DFT results

* NaBe4P3 in R-3m: DFT-r2SCAN average volume per atom 14.4 Å³ per atom
* ScTe in P63/mmc, +0.75% biaxial strain in the (10-10) plane: SCAN+rVV10 average volume per atom 25.3 Å³ per atom; vs experiment: unstrained ScTe (P63/mmc): volume = 24.71 Å³/atom (293 K, diffraction)
* V₂PdLi in P4/mmm, #123: DFT (LDA) average volume per atom 12.5 Å³ per atom
* NaLiAgF₆ in P3̄1c, #163: DFT-r2SCAN average volume per atom 12.6 Å³ per atom
* C7H10N2O2 in P-1, at 2 GPa: r²SCAN+rVV10 average volume per atom 7.4 Å³ per atom; vs experiment: C7H10N2O2 (P-1) at ambient pressure: volume = 9.08 Å³/atom (diffraction)
* Zr₃TaIn₂C₂ in P3m1, #156: DFT-PBEsol average volume per atom 17.2 Å³ per atom
* C₈H₇BrO₂ in P1̄, #2, at p = 6 GPa: rVV10 average volume per atom 8.4 Å³ per atom; vs experiment: C8H7BrO2 (P-1) at ambient pressure: volume = 10.70 Å³/atom (173 K, diffraction)
* Sc₄Rh₃Cu in P4/mmm, #123: vdW-DF3-opt1 average volume per atom 16.3 Å³ per atom
* NbMnC in P6̄2m, #189: DFT-r2SCAN average volume per atom 10.4 Å³ per atom
* Cu2SnO2Te in Imm2: DFT-PBEsol (remark: doubtful: it relaxed to a cell whose proportions differ from the given one's by over 8%) average volume per atom 16.5 Å³ per atom
* Pt2AuTe6 in P-31m: DFT (LDA) average volume per atom 23.9 Å³ per atom
* InAl₅P₂As₄ in P3m1, #156, at p = 2 GPa: MS1 average volume per atom 22.6 Å³ per atom
* Nb₂PdS₄ in C2/m, #12: DFT (LDA) average volume per atom 16.6 Å³ per atom
* CdAlSbSe in R3m, #160: DFT-HSE06 average volume per atom 29.0 Å³ per atom
* La₄TiAsTe₂ in P2/m, #10: DFT-r2SCAN average volume per atom 33.2 Å³ per atom
* C₆H₈B₂Te₄ in P1̄, #2, at p = 2 GPa: r²SCAN+D3(BJ) average volume per atom 14.2 Å³ per atom